{"formula": "MoCuZn2", "sg": "No. 123", "xc": "r2SCAN+SOC", "DOS near E_F (about ±0.2 eV) [states/eV per atom]": 0.312, "average electron speed at the Fermi level [10⁵ m/s]": 7.543}
{"formula": "Zr6InAl", "sg": "No. 200", "xc": "r²SCAN", "formation energy per atom [eV/atom]": -0.3}
{"formula": "In5Al2Sb7", "sg": "R3m", "xc": "r2SCAN+D4+SOC", "remark": "doubtful: it includes the strain energy of another functional's geometry", "formation energy per atom [eV/atom]": -0.2}
{"formula": "Zr6PtPd", "sg": "No. 200", "xc": "WC", "calculated band gap [eV]": 0.0}
{"formula": "Nb3MoS8", "sg": "R3m", "case": "+3% biaxial strain in the (0001) plane", "xc": "r2SCAN+D3(BJ)", "frequency of the lowest Γ-point optical mode (negative values denote imaginary frequencies) [1/cm]": 64.67}
{"formula": "InGaAlSb3", "sg": "No. 9", "xc": "HSE06", "ρ_calc [g cm⁻³]": 5.155, "mean nearest-neighbour distance [Å]": 2.688, "cell length a [Å]": 7.691, "cell parameter along the b axis [Å]": 13.33, "unit-cell parameter c [Å]": 7.689, "β (conventional cell) [degrees]": 109.5}
{"formula": "BaLa2Cu", "sg": "No. 99", "case": "on the lattice of BaLa2Ag", "xc": "optPBE-vdW", "DOS near E_F (about ±0.2 eV) [states/eV per atom]": 1.415, "average electron speed at the Fermi level [10⁵ m/s]": 2.590}
{"formula": "RbAgAsCl6", "sg": "C2", "xc": "PBEsol", "remark": "doubtful: the average over energy may be far from the value at the Fermi level itself, and can even change the other way", "DOS near E_F (about ±0.2 eV) [states/eV per atom]": 0.575}
{"formula": "Pd3Zn", "sg": "No. 47", "case": "on the lattice of Rh3Zn", "xc": "PBEsol", "λ_e-ph": 0.199, "electron mean free path at 300 K [nm]": 15.82}
{"formula": "Ga2AlNAs2", "sg": "No. 156", "xc": "PBEsol", "remark": "without LO-TO splitting", "highest-frequency Γ mode without LO–TO splitting [1/cm]": 574}
{"formula": "ZnSnO3 (zinc tin trioxide)", "sg": "No. 38", "xc": "DD-r2SCANH", "calculated band gap [eV]": 3.5, "expt.": "ZnSnO3 (R-3): optical gap = 3.7 eV (at an unstated temperature, by optical absorption)"}
{"formula": "BaPd2Ge", "sg": "No. 166", "xc": "BEEF-vdW", "average volume per atom [A^3/atom]": 24}
{"formula": "BaCaAs2", "sg": "P-6m2", "case": "+1% uniaxial strain along [1-100]", "xc": "PBEsol", "strain energy per atom [meV atom⁻¹]": 0.516, "stress along the uniaxial loading direction (positive for tension) [GPa]": 0.570}
{"formula": "Li3Zr3PdPt2Ga3", "sg": "No. 44", "xc": "BLYP", "formation energy per atom [eV/atom]": -0.8}
{"formula": "MgWO4", "sg": "P21/c", "xc": "r2SCANh+SOC", "calculated band gap [eV]": 6.6, "expt.": "MgWO4 (wolframite, P2/c): band gap = 4.06 eV (direct, optical absorption)"}
{"formula": "In2Al5P7", "sg": "No. 119", "case": "on the lattice of In2Al5As7", "xc": "HISS+SOC", "calculated band gap [eV]": 2.5}